formula, space group, system, method, V/N [Å³/atom], observed
TiIrO₄, #109, -, SevenNet-l3i5 (machine-learned potential), 10.9, -
BaHgIn, #12, -, PET-OMat-S (machine-learned potential), 33.1, -
Fe₅GaPb₂, #139, -, PET-OMat-S (machine-learned potential), 15.6, -
MnZn₂, #31, -, SevenNet-l3i5 (machine-learned potential), 14.1, -
Pb₂CdSnSe₄, #166, -, BEEF-vdW, 28.7, -
GdNi₅, #191, -, SevenNet-0 (machine-learned potential), 13.6, volume = 13.79 Å³/atom (diffraction)
cubic double perovskite Sr₂AlNbO₆, -, -, GGA-PBEsol, 11.7, -
Sc2YS, R-3m, -, SevenNet-l3i5 (machine-learned potential), 24.0, -
NaSrHfNbO₆, #131, -, HSE, 13.0, -
Sr₂Ca₂SiGe, #74, +3% biaxial strain in the (001) plane, CHGNet 0.3.0+D3(BJ) (machine-learned potential), 31.1, -
K2NiF4-type Ca₂GeO₄, -, +1.5% uniaxial strain along [110], rigid-ion Morse (force field), 11.8, "unstrained Ca2GeO4 (Pnma): volume = 14.46 Å³/atom (295 K, diffraction)"
Ni₃Sn, #59, -, MACE-MPA-0 (machine-learned potential), 12.9, Ni3Sn (Fm-3m): volume = 13.37 Å³/atom (diffraction)
TaRh, P4/nmm, -, GGA-PBEsol, 15.8, -
SrBi₂SnO₆, #146, -2.4% biaxial strain in the (10-10) plane, GGA-PBEsol, 15.2, -
Ta₂MoSi₂C₅, #156, P3m1 order with 21% unlike pairs, r²SCAN, 12.4, -
Mn2Co2Al7, C2/m, -, GGA-PBEsol, 13.2, -
FePtNi₄, #65, +1.5% biaxial strain in the (100) plane, EAM (force field), 11.4, -
tetragonal CaTiO₃, #140, -3% biaxial strain in the (001) plane, rigid-ion Morse (force field), 10.9, "unstrained CaTiO3 (I4/mcm): volume = 11.76 Å³/atom (298 K, diffraction)"
Pb₃P₂Se₆, #147, -1% uniaxial strain along [1-100], HSE, 28.8, -
Sr₄Te₃, #166, -2.4% uniaxial strain along [1-100], GGA-PBEsol, 39.1, -
BaLaFe₄O₇, #82, -, MACE-MPA-0 (machine-learned potential), 15.2, -
MgFePdPt, #51, Pmma order with 100% unlike pairs, r²SCAN, 14.7, -
W₂Mo₂S₅Te₃, #156, -0.8% uniaxial strain along [11-20], r2SCAN+D3(BJ), 20.3, -
Sc₅PSe₄, #87, -, MACE-MPA-0 (machine-learned potential), 20.2, -